formula & symmetry & case & theory & volume per atom [Å3/atom] & experiment \\
\hline
PtRh2O4 & C2/m & - & r²SCAN & 11.6 & - \\
Li$_{2}$Mn$_{3}$Te$_{4}$ & C2/m, monoclinic & - & r2SCAN+rVV10 & 27.1 & - \\
Sm2O3 & P-3m1 & - & r²SCAN & 14.7 & Sm2O3 (C2/m): volume = 14.97 Å³/atom (diffraction) \\
Ca2OsC & Immm & - & r2SCAN+rVV10 & 23.8 & - \\
K$_{4}$Ni$_{3}$O$_{7}$ & C2, monoclinic & - & r2SCAN+U & 16.4 & - \\
CaTaN$_{2}$ & P6$_{3}$/mmc, hexagonal & - & r²SCAN & 12.0 & - \\
K4Ni3F11 & Cmmm & - & r2SCAN+U & 14.1 & - \\
MnNbO4 & Pc & - & r2SCAN+U & 11.4 & - \\
Sr$_{2}$ZnGe$_{2}$O$_{7}$ & P$\bar{4}$2$_{1}$m, tetragonal & - & r2SCANh & 14.7 & volume = 14.75 Å³/atom (diffraction) \\
NaAlSi$_{3}$O$_{8}$ & P2, monoclinic & - & r²SCAN & 14.0 & NaAlSi3O8 (P-1): volume = 12.69 Å³/atom (13 K, diffraction) \\
Ti6InGaN2 & Fm-3m & - & r²SCAN & 14.2 & - \\
LaRh$_{3}$B$_{2}$ & P6/mmm, hexagonal & spin polarisation off & r²SCAN & 13.6 & LaRh3B2 (P6/mmm): volume = 13.63 Å³/atom (diffraction) \\
KSbS2 & C2/c & - & r²SCAN & 29.9 & - \\
FeZn$_{11}$Ga$_{2}$ & C2/m, monoclinic & - & GGA-PBE & 15.1 & - \\
TaI$_{3}$Br$_{2}$ & P$\bar{6}$2c, hexagonal & - & optB86b-vdW & 42.0 & - \\
Na$_{4}$HgCd$_{2}$Al & P$\bar{4}$m2, tetragonal & spin polarisation off & r²SCAN & 22.9 & - \\
Rh$_{3}$PdHg$_{4}$Tl$_{2}$ & I4/mcm, tetragonal & - & r²SCAN & 19.7 & - \\
CaW$_{2}$B$_{2}$ & I4/mmm, tetragonal & - & GGA-PBE & 16.2 & - \\
Pd$_{2}$CuSn & Pmmn, orthorhombic & - & r²SCAN & 15.3 & - \\
Cs$_{4}$BiO$_{3}$I & R3m, rhombohedral & - & r2SCANh & 35.7 & - \\
CuAl2-type dimolybdenum boride & - & - & r²SCAN & 12.1 & volume = 12.15 Å³/atom (diffraction) \\
FeNbI$_{7}$ & Cm, monoclinic & - & r2SCAN+U & 45.1 & - \\
GeSbH4Cl3 & P1 & - & r2SCAN+D4 & 20.4 & - \\
ScTi$_{2}$Cl$_{6}$ & C2, monoclinic & - & r2SCAN+U+rVV10 & 22.5 & - \\
spinel Lu$_{2}$MnSe$_{4}$ & - & - & GGA-PBE & 26.8 & - \\
Na$_{4}$Co$_{3}$F$_{12}$ & P$\bar{1}$, triclinic & - & r2SCAN+U & 12.1 & - \\
Ga$_{2}$(HPO$_{3}$)$_{3}$·H$_{2}$O & P1, triclinic & - & GGA-PBE & 16.1 & - \\
KTaS$_{2}$ & P6$_{3}$/mmc, hexagonal & - & r²SCAN & 19.9 & - \\
magnesium hexafluorotitanate (MgTiF$_{6}$) & R$\bar{3}$, rhombohedral & - & r²SCAN & 13.2 & - \\
Ca4Ag4Al & I4/mmm & - & r²SCAN & 26.3 & - \\
platinum(II) iodide (PtI$_{2}$) & R$\bar{3}$, rhombohedral & - & r2SCAN+D4 & 33.2 & - \\
calcium lanthanum sulfide (CaLa$_{2}$S$_{4}$) & I$\bar{4}$2d, tetragonal & - & r²SCAN & 23.6 & - \\